First-principles data

ordered PbSe0.25S0.75 (space group No. 221) | PET-OMAD-S (machine-learned potential) | G_Hill 24.62 GPa | E_Hill 63.99 GPa | energy of mixing ΔE_mix (reference states: PbSe and PbS, both in space group Fm-3m) 8.498 meV atom⁻¹ | ν_VRH 0.300 | longitudinal sound velocity vl (polycrystalline) 3.304 km s⁻¹ | transverse sound velocity vt of the polycrystalline aggregate 1.767 km s⁻¹
nickel cobalt sulfide (space group No. 141), neutral S antisite on the Ni site, vs. pure elements, 28 atoms/cell | PET-OMat-S (machine-learned potential) | ΔEf 2.6 eV
K2PbPBr (space group Cmmm) | WC | calculated energy band gap 0.0 eV
(001) B20 rhodium germanide surface (space group No. 198), t_film = 9.7 Å | PBE | density of states N(E) averaged over approximately EF ± 0.2 eV 0.552 states/eV per atom
zinc metasilicate (space group No. 161) | PBEsol | mean atomic volume 8 Å3/atom; vs experimental value: ZnSiO3 (C2/c): volume 11.05 Å³/atom (diffraction)
Bi2OSe2 (space group P4/nmm) | PBEsol | ΔHf -0.7 eV atom⁻¹
SrPtSi (space group P213), (001) surface, 13.1 Å film | PBEsol (remark: doubtful: it includes the strain energy of another functional's geometry) | surface energy σ 1.3 J m⁻²
(11-20) hexagonal zinc selenide surface, t_film = 8.1 Å | HSE06@PBE | calculated lowest direct bandgap 2.994 eV; vs experimental value: bulk ZnSe (wurtzite, P63mc): band gap 2.8 eV
BiAs (space group R3m), (11-20) surface, 16.7 Å film | SCAN (remark: doubtful: the k-points may have missed a band edge, or a crossing of bands) | ionization potential 4.7 eV
(010) TaNbO5 surface (space group No. 8), t_film = 7.7 Å | vdW-DF-C09 | CBM depth below vacuum 4.0 eV
fct PtFe | PBEsol | mean atomic volume 13 Å3/atom; vs experimental value: volume 13.80 Å³/atom (diffraction)
(001) ordered Ge0.25Si0.75 surface (space group No. 63), 3.9 Å slab, dangling bonds saturated with H | PBE | surface energy referenced to the bulk and molecular H2 0.165 J m⁻²